Task: estimate the r2SCAN result for Ir3PtAl4 (P2/m).
Answer: atomic volume 14.0 Å³ per atom

Q: What does vdW-DF2 give for Cs2PdF3I (Amm2)?
A: The atomic volume is 28.3 Å³ per atom.

Q: What does r2SCAN give for Ca5Au4In (P4/mmm)?
A: The atomic volume is 24.6 Å³ per atom.

Q: What does HSE06 give for Nb8Au (I4/mmm) ((001) biaxial strain, ε = -2%)?
A: The atomic volume is 17.4 Å³ per atom.

Q: What does r2SCAN give for Cr4BC (P4/mbm)?
A: The atomic volume is 9.0 Å³ per atom.

Q: What does rMS-RPBEl give for NbRuCo4 (F-43m)?
A: The atomic volume is 12.2 Å³ per atom.

Task: estimate the HSE06 result for Zr2RuGe2 (P4/mbm) (+1% axial strain in the [110] direction).
Answer: atomic volume 17.4 Å³ per atom

Q: What does EAM (force field) give for Co3Al2 (R-3m) (+0.8% uniaxial strain along [0001])?
A: The atomic volume is 14.0 Å³ per atom.

Task: estimate the PET-OMat-S+D3(BJ) (machine-learned potential) result for 3R-molybdenum(IV) selenide (R3m) (+2% axial strain in the [0001] direction).
Answer: atomic volume 20.0 Å³ per atom

Task: estimate the HSE06 result for Ti4O5 (I4/m) ((001) biaxial strain, ε = +1%).
Answer: atomic volume 10.0 Å³ per atom

Q: What does PBEsol give for Pd7Al (P-1)?
A: The atomic volume is 14.4 Å³ per atom.

Q: What does PET-MAD-S 1.6 (machine-learned potential) give for TaW4MoP6 (P3m1)?
A: The atomic volume is 16.6 Å³ per atom.

Task: estimate the PBEsol result for AlB4Sb3As2 (R3m) (+0.75% axial strain in the [11-20] direction).
Answer: atomic volume 17.8 Å³ per atom

In experiments on TaIr (Pmma), the volume is 15.47 Å³/atom (diffraction).
Task: estimate the BEEF-vdW result for TaIr (Pnma).
Answer: atomic volume 16.5 Å³ per atom

Q: What does PET-OMat-S (machine-learned potential) give for Cr8Al (I4/mmm) (+0.5% uniaxial strain along [001])?
A: The atomic volume is 11.9 Å³ per atom.

Task: estimate the PET-OMat-S (machine-learned potential) result for Ca2CuGe2 (C2/m) (+1% axial strain in the [100] direction).
Answer: atomic volume 21.7 Å³ per atom

Task: estimate the LDA result for ZnNi3S4 (P-43m).
Answer: atomic volume 15.1 Å³ per atom

Task: estimate the r2SCAN result for SrTiNiAs2 (I-4m2).
Answer: atomic volume 20.3 Å³ per atom

Q: What does r2SCAN give for Ba2SrCu3As3 (R32) (+1% axial strain in the [11-20] direction)?
A: The atomic volume is 24.3 Å³ per atom.

Task: estimate the PET-OMat-S (machine-learned potential) result for Mg3YTe4 (Cmmm).
Answer: atomic volume 28.0 Å³ per atom

In experiments on Ba2BiSbO6 (R-3), the volume is 15.66 Å³/atom (diffraction).
Q: What does r2SCAN give for Ba2BiSbO6 (R-3)?
A: The atomic volume is 15.7 Å³ per atom.

Task: estimate the r2SCAN result for Hf3Ti3Ni4Zn2 (I4mm) (I4mm chemical order, 44% hetero-pairs).
Answer: atomic volume 15.2 Å³ per atom

Task: estimate the PBEsol result for Rb2PbBr2I2 (I4/mmm).
Answer: atomic volume 44.4 Å³ per atom

Q: What does PET-OMat-S (machine-learned potential) give for Ca2Pt2Hg (Immm)?
A: The atomic volume is 22.9 Å³ per atom.

Q: What does PET-MAD-S 1.6 (machine-learned potential) give for TaNbNi2Si2 (Pmn2_1)?
A: The atomic volume is 13.3 Å³ per atom.

Q: What does PET-OMat-S (machine-learned potential) give for AlInTa2O8 (Cm)?
A: The atomic volume is 13.4 Å³ per atom.

When CaFCl (P4/nmm) is measured, the volume is 17.23 Å³/atom (diffraction).
Q: What does PET-OMAD-S (machine-learned potential) give for rorisite (CaFCl) (P4/nmm)?
A: The atomic volume is 16.7 Å³ per atom.

In experiments on Ca3SnO (Pm-3m) at ambient pressure, the volume is 22.59 Å³/atom (diffraction).
Q: What does r²SCAN50 give for cubic antiperovskite Ca3SnO (pressure: 2 GPa)?
A: The atomic volume is 21.6 Å³ per atom.

When unstrained C4H10Cl2N10Zn (C2/c) is measured, the volume is 11.06 Å³/atom (120 K, diffraction).
Task: estimate the r²SCAN+D3(BJ) result for C4H10Cl2N10Zn (C2/c) (+2.4% biaxial strain in the (001) plane).
Answer: atomic volume 11.1 Å³ per atom

Task: estimate the PBEsol result for Zr6GaN (R-3).
Answer: atomic volume 19.2 Å³ per atom

In the lab, C5H12Cl2N4OZn (P-1) at ambient pressure shows a volume of 11.14 Å³/atom (100 K, diffraction).
Q: What does HSE06+D3(BJ) give for C5H12Cl2N4OZn (P-1) (pressure: 1.5 GPa)?
A: The atomic volume is 9.5 Å³ per atom.

Task: estimate the SevenNet-0 (machine-learned potential) result for CuAgAl2Te4 (P1) ((001) biaxial strain, ε = +3%).
Answer: atomic volume 30.8 Å³ per atom